- C₁₂H₁₆Cl₂N₂Si (P1̄): r2SCAN+rVV10 elastic constant C24 1.1 GPa, elastic constant C25 -3.0 GPa, elastic constant C26 -5.3 GPa, elastic constant C34 4.5 GPa, elastic constant C35 -2.1 GPa, elastic constant C36 -0.2 GPa
- Ba2LaCu3O7 (P4mm): r²SCAN 3d orbital population per Cu atom (occupied states) 9.2, DOS-weighted average of E − E_F over occupied Cu 3d states -3.11 eV, 2p orbital population per O atom (occupied states) 5.1, DOS-weighted average of E − E_F over occupied O 2p states -2.71 eV
- C₆H₁₂CuN₂O₈ (Fdd2): r2SCAN+rVV10 absolute difference between majority- and minority-spin VBM energies 0.22 eV, onset of opposite-spin states above the bottom of the conduction band 2.39 eV
- Sr2LaPd2 (P4/mbm): r²SCAN CIELAB lightness L* 75, CIELAB a* 3, b* coordinate in CIELAB colour space 7, chroma C* 7
- Ba₂IrZnN (P4/mmm): r2SCAN+rVV10 imaginary dielectric function ε_2 (interband only) at 3 eV 6.4, imaginary dielectric function ε_2 (interband only) at 5 eV 5.7
- WCo₃ (P6̄m2): r²SCAN cell volume per atom 12.3 Å³ per atom [measured: WCo3 (P63/mmc): volume 11.69 Å³/atom (diffraction)]
- LiCoPaO₄ (Imma): r2SCAN+U shifted to the HSE06 gap zero-frequency electronic refractive index 1.95, ε_∞ 3.81, 589 nm refractive index 1.99, optical birefringence (λ → ∞) 0.151, optical anisotropy Δn (589 nm) 0.162, constringence 34
- RbLi₆(BO₃)₂F (Pnma): r²SCAN m_e*[010] 0.56 m_e, conduction-band effective mass along a 0.65 m_e, conduction-band effective mass along c 0.70 m_e
- Sr₃Cr₂ZrO₉ (C2): r2SCAN+U shifted to the HSE06 gap zero-frequency electronic refractive index 2.30, ε_∞ 5.28, 589 nm refractive index 2.52, optical birefringence (λ → ∞) 0.259, optical anisotropy Δn (589 nm) 0.519, direct absorption edge (α = 1 μm⁻¹) 2.66 eV
- Au₃Cd (I4/mmm): r²SCAN imaginary dielectric function ε_2 (interband only) at 3 eV 7.9, imaginary dielectric function ε_2 (interband only) at 5 eV 3.9
- KBeAmF₆ (P2₁/m): r2SCAN shifted to the HSE06 gap zero-frequency electronic refractive index 1.47, ε_∞ 2.15, 589 nm refractive index 1.47, optical birefringence (λ → ∞) 0.013, optical anisotropy Δn (589 nm) 0.013, constringence 100
- Sc₃CuZn₂ (Cmmm): r²SCAN electronic density of states at the Fermi level N(E_F) 0.73 per eV per atom
- Sc₃Ag₄Si₄ (Immm): r²SCAN imaginary dielectric function ε_2 (interband only) at 3 eV 13, imaginary dielectric function ε_2 (interband only) at 5 eV 8.8
- Ba₃Rh₂IrO₉ (R3̄m): r²SCAN magnetization 0.056 T, spin polarisation P(E_F) -82 %
- FeIrCuGa (F4̄3m): r²SCAN NN Fe–Cu separation 2.57 Å, NN Fe–Ir separation 2.57 Å, NN Ir–Ga separation 2.57 Å
- AcPu₂N₄ (Fd3̄m): r²SCAN Pu magnetic moment 3.42 μ_B, N magnetic moment -0.18 μ_B
- Ti₄Mn₃Ir (Pmmm): r²SCAN optical reflectivity R at 450 nm 52 %, optical reflectivity R at 550 nm 52 %, optical reflectivity R at 633 nm 54 %, optical reflectivity R at 650 nm 54 %
- Ba₃YbInS₆ (R3̄c): r2SCAN+rVV10 magnetization 0.040 T
- beta-ZrNiH (Cmcm): r²SCAN bandwidth of hyperbolic dispersion 0.00 eV, avg. Im ε_inter for λ from 800 to 2500 nm 32
- HfTi2Ga (P4/mmm): r²SCAN E_form -0.30 eV per atom
- Hf4TiN4 (I4/m): r²SCAN mean Bader charge on hafnium atoms 1.74 e, mean Bader charge on titanium atoms 1.06 e, mean Bader charge on nitrogen atoms -2.00 e
- Hf₃Zr₂Pt₂ (C2/m): r²SCAN real part of the dielectric constant at a wavelength of 633 nm -0.66, imaginary part of the dielectric function at 633 nm 22
- La3CuAl3Ge2 (P-62m): r²SCAN abs(C_Q) for Cu 4.16 MHz, highest Cu NQR frequency 2.08 MHz, V_zz(Al) 1.22 ×10²¹ V/m², η of the EFG at Al 0.52, abs(C_Q) for Al 4.33 MHz, highest Al NQR frequency 1.24 MHz
- Sr₂Ca (I4/mmm): r²SCAN mean Bader charge on strontium atoms 0.43 e, mean Bader charge on calcium atoms -0.85 e
- In2TiTa2S6 (C2/m): HSE06 theoretical band-gap energy 0.00 eV
- K2(N3)Br (P4/mbm): r²SCAN distance to the convex hull 13 meV per atom, atomization energy per atom 3.68 eV per atom, mass per unit volume 2.59 g/cc
- CuAu₂SnTe₄ (I4̄2m): r2SCAN+rVV10 E_form -0.07 eV per atom
- Ba₄CuNb₃O₁₂ (Im3̄m): r²SCAN E_form -2.94 eV per atom
- Ta₃AlC (Cmcm): r²SCAN unscreened plasma frequency 3.60 eV, rms electron group velocity at E_F 4.65 ×10⁵ m/s, ρλ 18.7 ×10⁻¹⁶ Ω m², plasma frequency along the direction where it is lowest 2.35 eV, largest principal plasma frequency 4.09 eV, product of resistivity and electron mean free path along the most favourable axis 14.4 ×10⁻¹⁶ Ω m²
- Fe2NiPt3 (P4/mmm): r²SCAN mean Bader basin volume V_Bader of Fe 10.0 Å^3, mean Bader basin volume V_Bader of Ni 10.2 Å^3, mean Bader basin volume V_Bader of Pt 17.3 Å^3
- BaMo(BO₃)₂ (P1̄): r2SCAN+U V_zz(Ba) 2.99 ×10²¹ V/m², η of the EFG at Ba 0.85, abs(C_Q) for Ba 17.1 MHz, highest Ba NQR frequency 9.52 MHz, V_zz(Mo) -12.1 ×10²¹ V/m², η of the EFG at Mo 0.44
- Rb₂Y₂PaS₆ (C2/m): r2SCAN+rVV10 mean Bader basin volume V_Bader of Rb 28.6 Å^3, mean Bader basin volume V_Bader of Y 14.6 Å^3, mean Bader basin volume V_Bader of Pa 20.2 Å^3, mean Bader basin volume V_Bader of S 34.1 Å^3